Crystal, Symmetry, Theory, Remark, Result, experimental value
CoF6LiPd, P4_2nm, HSE06, -, calculated bandgap energy 1.63 eV, -
GeHoMn, Pnma, r2SCAN, -, volume per atom 19.5 Å3/atom, volume 19.36 Å³/atom (diffraction)
Ga3Mo2Zn9, P-3m1, r2SCAN, -, Mo 4d PDOS at EF (states/eV/Mo atom) 0.54; Zn 3d PDOS at EF (states/eV/Zn atom) 0.007; Ga 4s PDOS at EF (states/eV/Ga atom) 0.020; Ga 4p PDOS at EF (states/eV/Ga atom) 0.31, -
Ra3Am2O5Te, Pmmm, HSE06, -, calculated Eg (direct) 2.53 eV, -
CrLi4O6Sc, C2, HSE06, -, max. abs. magnetic moment per Cr atom (within atomic spheres) 0.90 μB, -
Ta4Pt5Zn, P4/mmm, r2SCAN, -, calculated fundamental gap including spin–orbit effects 0.00 eV, -
Na3Ca3InP4, P63mc, r2SCAN shifted to the HSE06 gap, -, "n(0) 2.61; high-frequency relative permittivity 6.83; real part of the complex refractive index at 589 nm 2.94; static electronic birefringence 0.037; refractive-index anisotropy at 589 nm 0.058; E_onset (direct absorption, α = 1/μm) 1.92 eV", -
Cu2U3O8(CO3)2(OH)2·4H2O, P-1, r2SCAN+rVV10, -, single-crystal elastic constant C11 129 GPa; single-crystal elastic constant C12 30.1 GPa; single-crystal elastic constant C13 30.5 GPa; single-crystal elastic constant C22 71.8 GPa; single-crystal elastic constant C23 42.8 GPa; single-crystal elastic constant C33 64.5 GPa, -
BaYSe2, R-3m, r2SCAN+rVV10, -, average Bader volume per Ba atom 27.8 Å3; average Bader volume per Y atom 16.4 Å3; average Bader volume per Se atom 35.2 Å3, -
Cu4La3Zn4, Immm, r2SCAN, -, optical absorption per unit volume of a small spherical particle in water between 400 and 700 nm 21 μm²/μm³; optical absorption per unit volume of a small spherical particle in water between 700 and 1350 nm 4.2 μm²/μm³, -
PtP2O6, Pmna, r2SCAN, -, linear pressure coefficient of Eg 18.2 meV/GPa; calculated volumetric deformation potential of the energy gap -0.54 eV; calculated volume deformation potential of the minimum direct band gap -0.93 eV; incompressibility K 29.9 GPa, -
Al5Pd2Sr, Immm, r2SCAN, "metallic, and in good metals electrons carry most of the heat", bulk/shear modulus ratio 1.74; longitudinal sound velocity vL 5.56 km s⁻¹; transverse sound velocity 3.17 km s⁻¹; Debye velocity 3.52 km s⁻¹; ΘD 394 K; minimum lattice thermal conductivity κ_min 0.93 W/m-K, -
Ti2VW, F-43m, r2SCAN, -, Ti 3d PDOS at EF (states/eV/Ti atom) 1.14; V 3d PDOS at EF (states/eV/V atom) 1.04; W 5d PDOS at EF (states/eV/W atom) 0.63, -
Sr5Bi2O2, P4/mmm, r2SCAN shifted to the HSE06 gap + SOC, -, refractive index perpendicular to the c axis at 589 nm 2.98; index of refraction for c-polarized light (589 nm) 3.01, -
BaO5V2, Pmmn, HSE06, -, calculated bandgap energy 3.31 eV, -
BiRbSSe, R3m, r2SCAN shifted to the HSE06 gap + SOC, -, "n(0) 2.97; high-frequency relative permittivity 8.80; real part of the complex refractive index at 589 nm 3.81; static electronic birefringence 0.355; refractive-index anisotropy at 589 nm 0.907; E_onset (direct absorption, α = 1/μm) 1.76 eV", -